1. alpha-zirconium monosilicide: PBE+D3 unit-cell edge length a 6.931 Å, cell parameter along the b axis 3.760 Å, lattice parameter c 5.269 Å [experiment: a = 6.968, b = 3.778, c = 5.291 Å (diffraction, on the paper's own axes)]
2. lanthanum oxytelluride (I4/mmm, tetragonal), geometry optimized with r2SCAN: QSGW theoretical smallest valence-to-conduction band separation at the same k-point 4.05 eV